Calculated properties

Compound; Symmetry; System; Theory; Remark; Result; expt.
BaBiO2I; I4mm; +4.5% shear strain between [100] and [001]; PBEsol; -; "lowest ω_opt(Γ) (< 0 if imaginary) 52.50 cm^-1; ⟨ε_∞⟩ 5.880; orientationally averaged refractive index in the long-wavelength limit 2.425"; -
Ag1 Au2 Zn1; Cmmm; -; HSE03+SOC; -; "density of states within about 0.2 eV of the Fermi energy 0.224 states/eV per atom; average electron speed at the Fermi level 11.37 10⁵ m/s"; -
ordered Sn₀.₁₂₅Ge₀.₆₂₅Si₀.₂₅; Cmm2; -; HISS+SOC; -; theoretical E_g 0.7 eV; -
Cd1 Ga2 S3 Se1; P1; -; SOGGA; -; effective mass of electrons 0.19 m₀; -
C3 Ge4 Si3 Sn2; P1; -; r²SCAN; -; "mass density 4.957 g/cm^3; mean nearest-neighbour distance 2.154 Å; a 6.382 Å; unit-cell parameter b 6.390 Å; unit-cell edge length c 6.493 Å; average nearest-neighbor distance for germanium atoms 2.069 Å"; -
Cd1 Hg2 S5 Se1 Zn3; Cm; on the lattice of MgZn3Hg2S5Se; r²SCAN; without LO-TO splitting; highest phonon wavenumber at q = 0 (without LO–TO splitting) 327 cm^-1; -
Sc2InYN4; P4mm; -; PBEsol; -; θ_D from the mean sound velocity 645.2 K; -
B1 Li2 N2 Rb1; I4/mmm; -; PBEsol; -; refractive index difference n_e − n_o 0.188; -
Fe2 Ge2 La1; I4/mmm; +0.8% uniaxial strain along [100]; PBEsol; -; lowest ω_opt(Γ) (< 0 if imaginary) 117.0 cm^-1; -
Al3 As1 Ga3 Sb5; P3m1; -; PBEsol; -; "modulus of rigidity (Hill average) 30.09 GPa; polycrystalline Young's modulus (Hill) 76.31 GPa; elastic constant C11 98.81 GPa; elastic constant C12 37.77 GPa; elastic constant C13 26.08 GPa; elastic constant C33 116.0 GPa"; -
Mo1 P2; C2/m; +3% biaxial strain in the (001) plane, other dimensions held; PET-OMat-S (machine-learned potential); -; "strain-induced change in total energy 27.17 meV per atom; average in-plane normal stress (+ tensile, − compressive) 9.133 GPa"; -
Ba1 Zn1; Pm3̄m; -; r²SCAN; -; formation energy -0.2 eV per atom; -
Bi2 F1 O4 Tl1; C2/m; on the lattice of Bi2InO4F; r²SCAN; -; "lowest ω_opt(Γ) (< 0 if imaginary) 57.28 cm^-1; ⟨ε_∞⟩ 5.918; orientationally averaged refractive index in the long-wavelength limit 2.433"; -
GaAl5N4P2; P3m1; at 4.5 GPa; r²SCAN; -; "a 3.305 Å; unit-cell edge length c 16.37 Å; mass density 3.459 g/cm^3; mean nearest-neighbour distance 1.961 Å; shortest Ga nearest-neighbour distance 1.961 Å; distance from Ga to its farthest first-shell neighbor 2.188 Å"; -
A15 V₃Al; -; -; PET-OMat-S (machine-learned potential); -; atomic volume 14 Å³ per atom; -
As1 Na1 O4 Zn1; I4̄; +2% uniaxial strain along [100], other dimensions held; r²SCAN; -; "strain-induced change in total energy 1.278 meV per atom; σ (uniaxial, tension positive) 1.425 GPa"; -
WRuSiGe3; Cm; -; HSE06; doubtful: it includes the strain energy of another functional's geometry; formation energy 0.0 eV per atom; -
As1 Ru1 Ta1; F4̄3m; +1.5% biaxial strain in the (111) plane; PBEsol; -; "strain-induced change in total energy 7.465 meV per atom; average in-plane normal stress (+ tensile, − compressive) 4.715 GPa"; -
beta-TaNO; P21/c; +2% biaxial strain in the (001) plane; HSE06; -; theoretical lowest direct bandgap 3.215 eV; unstrained TaNO (P21/c): smallest direct gap = 2.67 eV (powder, optical)
Ni2 Ru1 W1; P4/mmm; -; PBEsol; -; room-temperature resistivity 20 μΩ cm; -
LaPdMnGe2; F222; -; PBEsol; -; atomic volume 19 Å³ per atom; -
Sc1 Sn1 Te1; P4/nmm; -0.5% biaxial strain in the (001) plane; SevenNet-0 (machine-learned potential); without LO-TO splitting; highest phonon wavenumber at q = 0 (without LO–TO splitting) 192 cm^-1; -
Pd3 Si1; Pm3̄m; on the lattice of Ni3Si; LDA; without LO-TO splitting; highest phonon wavenumber at q = 0 (without LO–TO splitting) 463 cm^-1; -
Cr1 Fe1 V2; Fm3̄m; -; SevenNet-0 (machine-learned potential); -; atomic volume 12 Å³ per atom; -